Q: What does r²SCAN+rVV10 give for PbV2O6 [C2/m]?
A: The band gap pressure coefficient is -17.8 meV/GPa, the calculated change in band gap per unit volumetric strain is 0.64 eV, the calculated volume deformation potential of the minimum direct band gap is 0.55 eV and the bulk modulus of elasticity is 36.0 GPa.
Experimentally, PbV2O6 (Pnma) has a bulk modulus of 86.1 GPa (synchrotron powder X-ray diffraction under pressure in neon).